How well do first-principles methods describe CsAlMo2O8 (P-3m1)?

Volume. Calculations give 18.64 Å³/atom with mBEEF, 18.13 Å³/atom with DFT-r2SCAN, 19.25 Å³/atom with DFT-PBE, 17.56 Å³/atom with r2SCAN+rVV10, 18.14 Å³/atom with r2SCAN+U, 18.65 Å³/atom with DFT-HSE06, 19.55 Å³/atom with SevenNet-l3i5 (machine-learned potential), 18.04 Å³/atom with PET-MAD-S 1.6 (machine-learned potential), 17.92 Å³/atom with DFT-PBEsol and 18.36 Å³/atom with LC-ωPBE. Measurements give 17.87 Å³/atom (diffraction).

Lattice constant c. Calculations give 7.974 Å with DFT-PBEsol and 8.356 Å with DFT-HSE06. Experiment gives 8.037 Å (diffraction).

Lattice constant a. Calculations give 5.561 Å with DFT-HSE06 and 5.58 Å with DFT-PBEsol. Experiment gives 5.551 Å (diffraction).